Computed values

Sr2Cu in I4/mmm, on the lattice of Sr2Au by PBEsol -> room-temperature resistivity 26 μΩ·cm
CdCu2Sr in #166 by PBEsol -> room-temperature resistivity 10 μΩ·cm
Al3AuRu2 in #123 by r2SCAN -> room-temperature resistivity 7 μΩ·cm
ZrWN2 in P-6 by r2SCAN -> room-temperature resistivity 45 μΩ·cm
Au in #225, uniaxial [110] strain of +2% by r2SCAN -> room-temperature resistivity 3 μΩ·cm; vs measured: unstrained Au (Fm-3m): resistivity 2.22 μΩ cm (293 K)
AuGe in P63/mmc by PBEsol -> room-temperature resistivity 22 μΩ·cm
In4Rh3 in #166 by PBEsol -> room-temperature resistivity 12 μΩ·cm
LaCa4Mg in P4/mmm by PBEsol -> room-temperature resistivity 74 μΩ·cm
NbCu3 in P4/mmm by PBEsol -> room-temperature resistivity 13 μΩ·cm
MoN in P63/mmc, at 1.5 GPa by r2SCAN -> room-temperature resistivity 18 μΩ·cm
RuB2 in Pmmn, -0.5% biaxial strain in the (010) plane by r2SCAN -> room-temperature resistivity 28 μΩ·cm; vs measured: unstrained RuB2 (orthorhombic layered, puckered boron honeycomb, Pmmn): resistivity 22.5 μΩ cm (315 K, electrical transport)
In2RuLi in #225 by r2SCAN -> room-temperature resistivity 11 μΩ·cm
Rh3LuB2 in #191 by r2SCAN -> room-temperature resistivity 36 μΩ·cm
AlV2C in #166, with the lattice vectors of Ti2AlC by r2SCAN -> room-temperature resistivity 66 μΩ·cm; vs measured: unstrained AlV2C (211 MAX phase, P63/mmc): resistivity 25 μΩ cm (300 K)
ZrHf3C2N2 in #25 by PBEsol -> room-temperature resistivity 11 μΩ·cm
In4Ni2Y in #139 by PBEsol -> room-temperature resistivity 57 μΩ·cm
InSc3B4 in #47 by r2SCAN -> room-temperature resistivity 20 μΩ·cm
Zn2CuLa in #160 by r2SCAN -> room-temperature resistivity 41 μΩ·cm
Sn2Mo in #140 by PBEsol -> room-temperature resistivity 23 μΩ·cm
SnAl7Ba2 in #115 by r2SCAN -> room-temperature resistivity 20 μΩ·cm
AlW2Mo3 in #123 by PBEsol -> room-temperature resistivity 44 μΩ·cm
NbAl in Fd-3m, on the lattice of WAl by PBEsol (remark: doubtful: two programs disagree under PBEsol) -> room-temperature resistivity 21 μΩ·cm
α-Ti in P63/mmc, -2.4% uniaxial strain along [1-100] by r2SCAN -> room-temperature resistivity 49 μΩ·cm; vs measured: unstrained Ti (α hcp, P63/mmc): resistivity 42 μΩ cm
AgMgCa4 in #123 by r2SCAN -> room-temperature resistivity 14 μΩ·cm